Compound; Space group; Case; experimental value; Method; Remark; Result
hexagonal V₂Ta₂CN₃; #187; -; -; PET-OMAD-S (machine-learned potential); -; "stiffness matrix element C44 207.9 GPa; VRH Poisson's ratio 0.282; polycrystalline longitudinal elastic wave velocity v_l 6.917 km/s; polycrystalline transverse sound velocity 3.812 km/s; Debye temperature (elastic) 592.5 K"
cubic perovskite SrNbO3; Pm-3m; -2.25% biaxial strain in the (110) plane; -; LDA; -; "mean density of states in a window of roughly ±0.2 eV centred on E_F 0.217 states/eV per atom; strain energy E_s 14.26 meV/atom; direction-averaged in-plane stress σ_ip (positive for tension) -8.307 GPa"
tetragonal titanium tin sulfide (TiSnS₄); #82; ε_[001] = +1.5%, uniaxial; -; LDA; -; min. optical phonon freq. at Γ (imag. as negative) 72.06 cm⁻¹
trigonal SnVS₃Se; #156; -; -; MACE-MPA-0 (machine-learned potential); doubtful: it includes the strain energy of another functional's geometry; ΔE_f -0.46 eV per atom
NaNbN2; R-3m; -; -; GW (G0W0@PBE); -; calculated minimum direct band gap 2.057 eV
trigonal Ru-Co compound RuCo; #156; -; -; BLYP; -; "mean density of states in a window of roughly ±0.4 eV centred on E_F 1.147 states/eV per atom; spin polarization ratio near the Fermi energy -5.13 %; largest atomic spin magnetic moment 1.520 Bohr magnetons"
cubic niobium carbide (NbC); #225; keeping the HfC lattice; unstrained NbC (Fm-3m): bulk modulus = 300 GPa (room-temperature experiment of Brown et al. 1966); PBE; -; bulk elastic modulus 176 GPa
NbW2MoS8; P-6m2; -; -; LDA; doubtful: it includes the strain energy of another functional's geometry; ΔE_f -1.09 eV per atom
WSSe; -; 2D sheet, uniaxially strained in-plane by +2%, normal to a shortest lattice vector; -; PET-OMat-S (machine-learned potential); without LO-TO splitting; highest-frequency Γ mode without LO–TO splitting 394 cm⁻¹
SrRuO3; I4/mcm; -0.8% biaxial strain in the (100) plane; -; MACE-MPA-0 (machine-learned potential); -; "strain energy E_s 1.140 meV/atom; direction-averaged in-plane stress σ_ip (positive for tension) -1.829 GPa"
IrAl2; Fm-3m; -; -; MACE-MPA-0 (machine-learned potential); without LO-TO splitting; highest-frequency Γ mode without LO–TO splitting 312 cm⁻¹
tetragonal lithium bismuth niobium oxide (LiBiNb₂O₆); #123; -; -; PBE; -; V/N 13.1 Å³ per atom
monoclinic Bi₃SbSeTe₅; #8; (100) in-plane biaxial strain of +2%, no out-of-plane cell relaxation; -; PBE+D3(BJ); -; "strain energy E_s 7.288 meV/atom; direction-averaged in-plane stress σ_ip (positive for tension) 1.747 GPa"
tetragonal Cu₂CN₂; #139; (100) in-plane biaxial strain of -2.25%, no out-of-plane cell relaxation; -; r2SCAN; -; min. optical phonon freq. at Γ (imag. as negative) 57.65 cm⁻¹
trigonal SnGe₇Si₄; #156; -; -; PBEsol; -; ΔE_f 0.07 eV per atom
monoclinic Ge₅O₆; #14; -; -; PBEsol; -; electron band mass 0.61 mₑ
SiO2; P213; -; SiO2 (amorphous, silica glass): static permittivity = 3.8 (298 K); PBE; -; static relative permittivity 4.0
orthorhombic GeSi₂O₆; #21; ε_[001] = +1.6%, uniaxial; -; PBE; -; "longest O–X distance (X = first-shell neighbor) 1.746 angstrom; average transverse strain -0.679 %"
hexagonal ZnS; -; -; band gap = 3.91 eV (2H, 2 K, gap at Gamma); HSE06@PBE; -; calculated minimum direct band gap 3.378 eV
cubic cadmium zinc oxide (CdZn₃O₄); #215; -; -; MACE-MPA-0 (machine-learned potential); -; "polycrystalline longitudinal elastic wave velocity v_l 5.270 km/s; polycrystalline transverse sound velocity 2.391 km/s; Debye temperature (elastic) 337.5 K"
L12 Cu3Ag; Pm-3m; -; -; AM05; -; calculated energy band gap 0.00 eV
alpha-NaOH; Cmcm; -1.5% uniaxial strain along [100]; -; PBE; -; electron band mass 0.50 mₑ
xifengite (Fe₅Si₃); -; -; a = 6.759, c = 4.72 Å (D8_8), density = 6.55 g/cm³ (hexagonal); PBE; -; "unit cell dimension a 6.703 angstrom; cell length c 4.680 angstrom; mass density 6.628 g/cm3; average nearest-neighbour interatomic distance 2.319 angstrom; shortest Fe–neighbor distance in the first coordination shell 2.312 angstrom; longest Fe–X distance (X = first-shell neighbor) 2.859 angstrom"
cubic Si; #221; -; -; LDA; doubtful; average electron speed at the Fermi level 13.33 10⁵ m/s